Computed values

NiAs-type ScTe (space group P63/mmc); MACE-MPA-0 (machine-learned potential) (remark: without LO-TO splitting); highest optical phonon frequency at Γ 181 cm⁻¹
rock salt tin arsenide; PW91; K0 65 GPa
B3N2P (space group I-4m2); AM05; elastic tensor component C33 568.3 GPa; elastic tensor component C44 295.3 GPa; Hill-averaged Poisson ratio 0.147; empirical Vickers hardness estimate 38.37 GPa; polycrystalline P-wave velocity 13.56 km/s; vt (polycrystal) 8.727 km/s
PbTiO3 (space group P4mm), at 4 GPa; HSEsol; calculated Eg 2.72 eV
α-magnesium metal; PBEsol; K0 38 GPa [experiment: bulk modulus = 36 GPa (hcp)]
sphalerite zinc telluride; PBEsol; electron band mass 0.09 mₑ [experiment: electron mass = 0.122 m_e (cubic)]
RbCsO₆Br₂ (space group R3m); WC; hole effective mass (harmonic mean over directions) 1.394 mₑ; highest zone-center phonon frequency of the computed cell 743.9 cm⁻¹; formation energy referenced to the R3m phases of RbO₃Br and CsO₃Br 3.533 meV/atom
Ca3BN3 (space group P4/mmm); PBEsol; average volume per atom 14.3 Å3/atom [experiment: volume = 14.78 Å³/atom (diffraction)]